First-principles data

* PuNi3-type YNi3: r2SCAN V/N 14.1 Å3/atom; vs experiment: volume 14.57 Å³/atom (diffraction)
* Na2Sn(C2O4)2 (C2/c): r2SCAN O 2p electron count per atom (filled states) 4.7, oxygen 2p band centre (filled states only, valence band top at zero) -3.86 eV
* LaNi2O4 (C2/c): r2SCAN+U ratio of bulk to shear moduli (K/G) 2.68, longitudinal wave velocity 5.98 km s⁻¹, shear-wave speed cs 2.98 km s⁻¹, mean sound speed 3.35 km s⁻¹, Debye temperature TD 435 K, amorphous limit of the lattice thermal conductivity 1.3 W/m-K
* Sc3SnO (Pm-3m): r2SCAN V/N 17.4 Å3/atom
* Zr2TiAuC (P4/mmm): r2SCAN Zr 4d electron count per atom (filled states) 3.0, centre of gravity of the occupied Zr 4d states with respect to the Fermi energy -2.44 eV, Ti 3d electron count per atom (filled states) 2.8, centre of gravity of the occupied Ti 3d states with respect to the Fermi energy -1.93 eV, Au 5d electron count per atom (filled states) 9.5, centre of gravity of the occupied Au 5d states with respect to the Fermi energy -4.83 eV
* NiTi4(PO4)6 (R-3): r2SCAN+U shifted to the HSE06 gap lowest photon energy with direct absorption coefficient α_dir ≥ 1 μm⁻¹ 4.55 eV, computed absorption onset relative to the band gap 0.21 eV, lowest photon energy with direct absorption coefficient α_dir ≥ 10 μm⁻¹ 4.72 eV, direct-transition absorption coefficient α(589 nm) 0.00 per μm, photovoltaic efficiency limit of a 0.5 μm film from direct optical transitions 0.0 %
* Ca6MgIn (I4/mmm): r2SCAN shear modulus 14.1 GPa, Young's modulus E 35.0 GPa, Poisson coefficient 0.25, mass density 2.18 g/cm³, hydrostatic bulk modulus 22.9 GPa, elastic anisotropy index Aᵁ 2.3
* squaric acid (C4H2O4): r2SCAN+rVV10 energy above hull (E_hull) 303 meV/atom, cohesive energy 5.33 eV atom⁻¹, mass density 2.03 g/cm³
* Sr2Ca2In2N (I41/amd): r2SCAN ε″ (interband, 0.5 eV) 2.3, ε″ (interband, 0.75 eV) 5.4, ε″ (interband, 1 eV) 7.5, ε″ (interband, 1.25 eV) 12, ε″ (interband, 1.5 eV) 18, ε″ (interband, 2 eV) 15
* La2Ir4CuGa3 (P-4m2): r2SCAN unsigned quadrupole coupling constant (QCC) of Cu 9.81 MHz, highest-frequency Cu NQR line 4.90 MHz
* Ca3BiP (P2/m): r2SCAN+rVV10 L* value 67, colour parameter a* 0.00, b* value -2, chroma C* 2
* In3Te4 (C2/m): r2SCAN+rVV10 average QTAIM atomic volume of In 20.7 Å³, average QTAIM atomic volume of Te 39.6 Å³
* TaFeRuGa (F-43m): r2SCAN with spin–orbit coupling depth of the split-off band below the valence-band maximum 0.068 eV, VB spin splitting 0.00 meV, CB spin splitting 0.00 meV
* CsNbF6 (R-3): r2SCAN B0 14 GPa
* C11H7ClFN3O (P-1): r2SCAN+rVV10 mh* along a 0.95 mₑ
* Ca2PdSn8 (P4/mmm): r2SCAN DOS at EF with SOC 0.39 per eV per atom